Computed values

Calculations on Fe4 La1 Si4 Zr1 in C2/m with r²SCAN+rVV10 yield a mean density of states in a window of roughly ±0.2 eV centred on E_F of 0.710 states/eV per atom.

Calculations on Nb1 Se4 W1 in P-6m2 with DFT-PBEsol yield a mean density of states in a window of roughly ±0.2 eV centred on E_F of 0.464 states/eV per atom.

Calculations on In2 O4 Sn1 Zn1 in P-3m1 with DFT (LDA) (remark: doubtful) yield a mean density of states in a window of roughly ±0.2 eV centred on E_F of 0.311 states/eV per atom.

Measurements on Co (Im-3m) find an ordered moment of 1.7 μB (film, for Co). Calculations on bcc cobalt with DFT-PBE yield a mean density of states in a window of roughly ±0.2 eV centred on E_F of 1.500 states/eV per atom, an average v_F of 3.192 10⁵ m/s, a spin polarization near the Fermi level of -80.61 % and a largest local magnetic moment (spin contribution) of 1.741 Bohr magnetons.

Calculations on LiCa2Mg in Fm-3m with DFT-PBE yield a mean density of states in a window of roughly ±0.2 eV centred on E_F of 1.101 states/eV per atom and an average v_F of 4.399 10⁵ m/s.

Calculations on Mo1 S2 Se4 Sn2 in P-3m1 (external pressure of 1.5 GPa) with rSCAN yield a mean density of states in a window of roughly ±0.2 eV centred on E_F of 0.193 states/eV per atom.

With DFT-PBEsol, we obtain for CsCl-type MgAu a mean density of states in a window of roughly ±0.2 eV centred on E_F of 0.281 states/eV per atom and an average v_F of 13.45 10⁵ m/s.

Calculations on Cu3 Ni1 Ru1 in I4mm (-2.4% isotropic strain within the (110) plane) with LAK yield a mean density of states in a window of roughly ±0.2 eV centred on E_F of 0.928 states/eV per atom.

Calculations on gold(I) iodide in Cmcm with DFT-r2SCAN yield a mean density of states in a window of roughly ±0.2 eV centred on E_F of 0.312 states/eV per atom.

With DFT-PBE, we obtain for C15 NbCo2 in Fd-3m (-0.75% biaxial strain in the (110) plane) a mean density of states in a window of roughly ±0.2 eV centred on E_F of 1.616 states/eV per atom, an E_strain of 2.113 meV per atom and an average of the two in-plane principal stresses (tension taken as positive) of -3.378 GPa.

With PW91, we obtain for B3 Ru2 in P63/mmc (+2% isotropic strain within the (10-10) plane) a mean density of states in a window of roughly ±0.2 eV centred on E_F of 0.232 states/eV per atom.

With DFT (LDA), we obtain for a sheet of Cr2 P1 Te2 (remark: not the ground state) a mean density of states in a window of roughly ±0.2 eV centred on E_F of 0.694 states/eV per atom, a spin polarization near the Fermi level of 44.72 % and a largest local magnetic moment (spin contribution) of 2.326 Bohr magnetons.

Calculations on divanadium hydride in C222 (-2.4% equibiaxial strain in (100), other strain components zero) with DFT-PBE yield a mean density of states in a window of roughly ±0.2 eV centred on E_F of 0.644 states/eV per atom, an average v_F of 3.418 10⁵ m/s, an E_strain of 17.45 meV per atom and an average of the two in-plane principal stresses (tension taken as positive) of -12.34 GPa.

Calculations on Ag1 Al1 Ni1 Pt1 in Pmmm with DFT-r2SCAN yield a mean density of states in a window of roughly ±0.2 eV centred on E_F of 0.280 states/eV per atom and an average v_F of 4.250 10⁵ m/s.

With DFT-r2SCAN, we obtain for Pb1 Si1 Sn2 in P21/m a mean density of states in a window of roughly ±0.2 eV centred on E_F of 0.070 states/eV per atom.

Calculations on Hf2Nb2CN3 in Pm (+0.75% biaxial strain in the (001) plane) with DFT-r2SCAN yield a mean density of states in a window of roughly ±0.2 eV centred on E_F of 0.255 states/eV per atom, an E_strain of 2.085 meV per atom and an average of the two in-plane principal stresses (tension taken as positive) of 4.079 GPa.

With DFT-PBEsol, we obtain for Ni1 Si4 Ti1 in R-3m (-0.5% uniaxial deformation along [11-20]) a mean density of states in a window of roughly ±0.2 eV centred on E_F of 0.341 states/eV per atom, an E_strain of 0.176 meV per atom and an applied uniaxial stress (σ > 0 for tension) of -0.784 GPa.

With DFT-PBE, we obtain for Al4 Co1 Pt3 in R3 a mean density of states in a window of roughly ±0.2 eV centred on E_F of 0.597 states/eV per atom.

With DFT-PBEsol, we obtain for TiSi in Cmmm (-3% uniaxial strain along [001]) a mean density of states in a window of roughly ±0.2 eV centred on E_F of 0.558 states/eV per atom, an E_strain of 8.427 meV per atom and an applied uniaxial stress (σ > 0 for tension) of -6.184 GPa.

With r²SCAN+rVV10, we obtain for Ag4 Bi1 in Ccce (external pressure of 1.5 GPa) a mean density of states in a window of roughly ±0.2 eV centred on E_F of 0.299 states/eV per atom.

Calculations on Al2 Au3 Pd3 in R-3m with rev-vdW-DF2 yield a mean density of states in a window of roughly ±0.2 eV centred on E_F of 0.357 states/eV per atom.

With DFT (LDA), we obtain for Ga1 Hf2 Zr3 in P-6m2 a mean density of states in a window of roughly ±0.2 eV centred on E_F of 0.890 states/eV per atom.

With DFT-PBEsol, we obtain for Hg1 O4 Pb2 Pd1 in P4/mmm (remark: doubtful) a mean density of states in a window of roughly ±0.2 eV centred on E_F of 0.206 states/eV per atom.

With DFT (LDA), we obtain for Hf1 Si4 W1 in F222 a mean density of states in a window of roughly ±0.2 eV centred on E_F of 0.288 states/eV per atom.

With DFT (LDA), we obtain for cubic perovskite lanthanum titanium trioxide a mean density of states in a window of roughly ±0.2 eV centred on E_F of 0.402 states/eV per atom.

Calculations on δ1-molybdenum mononitride with DFT-PBEsol yield a mean density of states in a window of roughly ±0.2 eV centred on E_F of 0.529 states/eV per atom and an average v_F of 6.434 10⁵ m/s.

Calculations on Ga2 N1 P1 in P-6m2 (cell parameters taken from Al2NP) with DFT (LDA) (remark: doubtful) yield a mean density of states in a window of roughly ±0.2 eV centred on E_F of 0.061 states/eV per atom.

With DFT-r2SCAN, we obtain for Cs2TiWI6 in P-3m1 a mean density of states in a window of roughly ±0.2 eV centred on E_F of 0.420 states/eV per atom.

With DFT-PBEsol, we obtain for Co1 Fe2 Ni1 in P4/mmm a mean density of states in a window of roughly ±0.2 eV centred on E_F of 1.283 states/eV per atom, a spin polarization near the Fermi level of -30.14 % and a largest local magnetic moment (spin contribution) of 2.825 Bohr magnetons.

With DFT-r2SCAN, we obtain for B1 In2 Sb3 in P-3m1 (+2% isotropic strain within the (11-20) plane) a mean density of states in a window of roughly ±0.2 eV centred on E_F of 0.423 states/eV per atom and an average of the two in-plane principal stresses (tension taken as positive) of 1.393 GPa.

Calculations on C2 Zr1 in I41/amd with DFT (LDA) yield a mean density of states in a window of roughly ±0.2 eV centred on E_F of 0.557 states/eV per atom.

Calculations on Al1 Ni4 Si1 in P-6m2 with DFT (LDA) yield a mean density of states in a window of roughly ±0.2 eV centred on E_F of 0.540 states/eV per atom.